DFT results

Formula	Symmetry	Case	Method	Result	experimental value
monoclinic CdZn$_3$Te$_4$	Pm, #6	-	PBEsol	average of the 4 shortest interatomic distances from the Te site 2.670 Å	-
tetragonal SnSi$_3$Ge$_4$	I$\bar{4}$2m, #121	-	PBEsol	a 5.678 Å; cell length c 11.33 Å; crystallographic density D$_x$ 4.488 g/cm³; average nearest-neighbor distance 2.425 Å; minimum first-shell coordination distance d$_{min}$ of Sn 2.604 Å; longest Sn bond length in the first coordination shell 2.604 Å	-
WSe$_2$	-	two-dimensional crystal, +3% in-plane biaxial strain	PBE	average nearest-neighbor distance 2.571 Å; out-of-plane distance between the outermost atoms 3.290 Å; minimum first-shell coordination distance d$_{min}$ of Se 2.571 Å; longest Se bond length in the first coordination shell 2.571 Å	-
tetragonal LaScNb$_2$O$_8$	I$\bar{4}$, #82	+3% axial strain in the [001] direction	PBE	theoretical direct gap E$_g$,dir 3.586 eV	-
monoclinic Mg$_5$Zn$_2$O$_7$	C2/m, #12	-	PBE	a 13.16 Å; b lattice parameter 3.024 Å; cell length c 7.404 Å; crystallographic density D$_x$ 4.428 g/cm³; average nearest-neighbor distance 2.125 Å; conventional unit cell angle β 112.0 deg	-
hexagonal ZrCo$_3$B$_2$	P6/mmm, #191	+2% axial strain in the [11$\bar{2}$0] direction	r2SCAN	min. optical phonon freq. at Γ (imag. as negative) 154.0 cm⁻¹	-
tetragonal MnFeAs	P4/nmm, #129	biaxial ε$_∥$ = +0.5%, (001) plane	PET-OMat-S (machine-learned potential)	V/N 14 A^3/atom	unstrained MnFeAs (P4/nmm): volume 14.00 Å³/atom (diffraction)
hexagonal SrAu$_5$	P6/mmm, #191	-	r2SCAN	V/N 21 A^3/atom	volume 21.10 Å³/atom (diffraction)
monoclinic VMo$_3$Te$_2$S$_6$	Pm, #6	+0.8% axial strain in the [100] direction	r2SCAN+D3(BJ)	a 5.997 Å; b lattice parameter 3.216 Å; cell length c 12.63 Å; crystallographic density D$_x$ 5.462 g/cm³; average nearest-neighbor distance 2.437 Å; minimum first-shell coordination distance d$_{min}$ of S 2.317 Å	-
hexagonal WMoS$_4$	P$\bar{6}$m2, #187	-1% axial strain in the [11$\bar{2}$0] direction	PET-OMAD-S+D3(BJ) (machine-learned potential)	min. optical phonon freq. at Γ (imag. as negative) 36.49 cm⁻¹	-
wurtzite SiGe	P6$_3$mc, #186	-	MACE-MPA-0 (machine-learned potential)	formation energy from the elements 0.0 eV/atom	-
3C-SiC	-	biaxial ε$_∥$ = +0.5%, (111) plane	PBEsol	E$_{strain}$ 0.920 meV atom⁻¹; mean in-plane stress σ$_∥$ (positive = tensile) 2.898 GPa	-
hexagonal HfWN$_2$	P$\bar{6}$m2, #187	-0.8% axial strain in the [0001] direction	PBE	average Poisson strain 0.217 %	-
tetragonal CoSb$_2$O$_6$	P4$_2$/mnm, #136	-	PBE+U	net magnetic moment μ 0.3 Bohr magnetons per atom	-
Zr$_2$CTl MAX phase	-	at the lattice parameters of Zr$_2$CSn	r2SCAN	C$_{33}$ 260.2 GPa; C$_{44}$ 78.03 GPa; Hill-averaged Poisson ratio 0.244; aggregate compressional wave velocity V$_P$ 5.344 km/s; speed of sound (shear waves, polycrystal) 3.111 km/s; θ$_D$ from elastic constants 391.6 K	-
MgZnO2	P3m1	-	GW (G0W0@PBE)	theoretical direct gap E$_g$,dir 3.495 eV	MgZnO2 (alloy, P63mc): band gap 4.5 eV (film)
BiSb3Se3Te3	-	sheet, +1.2% biaxial strain in its plane	PBE	CBM effective mass 0.10 m0	-
GeZrCSn	P3m1	-	PBEsol	theoretical band gap E$_g$ 0.0 eV	-
orthorhombic In$_2$GaAlSb$_4$	Pmm2, #25	-	PET-MAD-S 1.6+D3(BJ) (machine-learned potential)	compression modulus 47 GPa	-
GeSnSe$_4$	-	two-dimensional crystal	r2SCAN	ionisation energy 6.0 eV	-
In5Al3N8	P3m1	-0.8% biaxial strain in the (0001) plane	PBE	out-of-plane strain ε$_⊥$ for the (0001) orientation 0.475 %	-
orthorhombic HfZr$_2$TiO$_8$	C222, #21	under biaxial strain of +3.6% in the (001) plane, other dimensions fixed	SevenNet-0 (machine-learned potential)	E$_{strain}$ 39.22 meV atom⁻¹; mean in-plane stress σ$_∥$ (positive = tensile) 11.77 GPa	-
monoclinic YGaAl$_2$N$_4$	P2/m, #10	-	PBEsol	CBM effective mass 0.27 m0	-
Fe2Pt3Ni3	P-4m2	-	EAM (force field)	G$_H$ 53.05 GPa; Young's modulus E in the Hill approximation 145.9 GPa; C$_{11}$ 229.8 GPa; C$_{12}$ 178.6 GPa; C$_{13}$ 177.4 GPa; C$_{33}$ 230.4 GPa	-